Calculations on trigonal Al<sub>3</sub>GaN<sub>2</sub>P<sub>2</sub> (space group P3m1, #156) with WC yield a theoretical band-gap energy of 0.00 eV.
Calculations on monoclinic Si<sub>3</sub>C<sub>2</sub> (space group Cm, #8) (+1.6% biaxial strain in the (001) plane, other dimensions held) with DFT (r2SCAN) yield a theoretical band-gap energy of 0.00 eV.
With HISS+SOC, we obtain for Ba4PbO5 (space group I4) (+1% biaxial strain in the (001) plane) a theoretical band-gap energy of 3.82 eV.
With HISS+SOC, we obtain for tetragonal Hg<sub>4</sub>SSe<sub>2</sub>Te (space group P-4m2, #115) (on the lattice of Cd4SSe2Te) (remark: doubtful: so small a gap may close between the k-points) a theoretical band-gap energy of 0.07 eV.
Calculations on rhombohedral CdPbSe<sub>2</sub> (space group R3m, #160) (on the lattice of HgCdSe2) with hybrid DFT (HSE06) yield a theoretical band-gap energy of 1.22 eV.
With MVS, we obtain for hexagonal SnAuBa (space group P-6m2, #187) a theoretical band-gap energy of 0.00 eV.
With DFT (r2SCAN), we obtain for monoclinic GaKSe<sub>2</sub> (space group C2/c, #15) (+0.8% biaxial strain in the (001) plane) a theoretical band-gap energy of 2.97 eV.
Calculations on OsSi4P4 (space group P1) (+3% uniaxial strain along [010]) with r²SCAN+rVV10+SOC yield a theoretical band-gap energy of 1.50 eV.
Calculations on hexagonal RuTi<sub>6</sub>Te<sub>2</sub> (space group P-62m, #189) with PBEsol+SOC yield a theoretical band-gap energy of 0.00 eV.
With GW (G0W0@r²SCAN), we obtain for tetragonal Al<sub>2</sub>GaSb<sub>3</sub> (space group I-4m2, #119) (at 0.5 GPa) a theoretical band-gap energy of 1.54 eV.
With HISS+SOC, we obtain for hexagonal IrRuNb (space group P6<sub>3</sub>/mmc, #194) a theoretical band-gap energy of 0.00 eV.
Calculations on zincblende InP (space group F-43m, #216) with QSGW yield a theoretical band-gap energy of 1.55 eV. In the lab, it shows a band gap of 1.34 eV (cubic, 293 K).
With hybrid DFT (HSE06), we obtain for trigonal Mg<sub>2</sub>BaAsSb (space group P3m1, #156) a theoretical band-gap energy of 1.36 eV.
Calculations on orthorhombic AlGaCdSc (space group Pmmm, #47) (on the lattice of ScZnGaAl) with AM05 yield a theoretical band-gap energy of 0.00 eV.
Calculations on orthorhombic Mo<sub>2</sub>TiTa (space group Cmmm, #65) (on the lattice of TaWMo2) with hybrid DFT (HSE06) yield a theoretical band-gap energy of 0.00 eV.
With DFT (PBEsol), we obtain for tetragonal AgRbCl<sub>2</sub> (space group P4/nmm, #129) a theoretical band-gap energy of 2.01 eV.
Calculations on cubic Sn<sub>8</sub>PtHg<sub>3</sub> (space group Pm-3m, #221) with DFT (PBEsol) yield a theoretical band-gap energy of 0.00 eV.
With AM05, we obtain for rhombohedral InCuGe<sub>2</sub>O<sub>6</sub> (space group R3, #146) a theoretical band-gap energy of 0.00 eV.
With hybrid DFT (HSE06), we obtain for bct Si (space group I4/mmm) (at 2 GPa) a theoretical band-gap energy of 0.71 eV. Experimentally, Si (α) at ambient pressure has a band gap of 1.1 eV.
Calculations on tetragonal NbTaTi (space group I4mm, #107) with hybrid DFT (HSE06) yield a theoretical band-gap energy of 0.00 eV.
With hybrid DFT (HSE06), we obtain for WPtS3Se (space group P3m1) a theoretical band-gap energy of 0.00 eV.
With DFT (r2SCAN), we obtain for OsSbS (space group P21/c) a theoretical band-gap energy of 1.34 eV. In experiments on it, the band gap is 1.2 eV (powder, 300 K, handbook value).
With hybrid DFT (HSE06), we obtain for monoclinic Zn<sub>4</sub>S<sub>2</sub>SeTe (space group Pm, #6) (+1.6% uniaxial strain along [100], other dimensions held) a theoretical band-gap energy of 1.87 eV.
Calculations on trigonal Mo<sub>2</sub>WO<sub>8</sub> (space group P-3m1, #164) (-3% biaxial strain in the (0001) plane) with hybrid DFT (HSE06) yield a theoretical band-gap energy of 0.00 eV.
With hybrid DFT (HSE06), we obtain for cubic AlNi<sub>2</sub>Si (space group Fm-3m, #225) a theoretical band-gap energy of 0.00 eV.
Calculations on rhombohedral SbAsN<sub>6</sub> (space group R3, #146) (+1.5% uniaxial strain along [11-20], other dimensions held) with hybrid DFT (HSE06) yield a theoretical band-gap energy of 1.51 eV.
Calculations on orthorhombic Hg<sub>2</sub>AgBSe<sub>2</sub>S<sub>2</sub> (space group Pmn2<sub>1</sub>, #31) with r²SCANh yield a theoretical band-gap energy of 1.20 eV.
Calculations on Pt2Pd2Mg (space group Immm) (on the lattice of Pt2Pd2Zn) with DFT (PBEsol) yield a theoretical band-gap energy of 0.00 eV.
Calculations on orthorhombic AlW<sub>3</sub>Mo<sub>4</sub> (space group Pmmm, #47) with optB86b-vdW yield a theoretical band-gap energy of 0.00 eV.
With BEEF-vdW, we obtain for tetragonal Ni<sub>2</sub>ZrP<sub>2</sub> (space group I4/mmm, #139) a theoretical band-gap energy of 0.00 eV.
With hybrid DFT (HSE06), we obtain for cubic LuNaCs<sub>2</sub>F<sub>6</sub> (space group Fm-3m, #225) a theoretical band-gap energy of 8.85 eV.
Calculations on monoclinic CdCu<sub>2</sub>SiS<sub>4</sub> (space group Pc, #7) (on the lattice of Cu2ZnSiS4) with hybrid DFT (HSE06) yield a theoretical band-gap energy of 2.80 eV. Experimentally, unstrained CdCu2SiS4 (orthorhombic, Pmn21) has a band gap of 2.45 eV.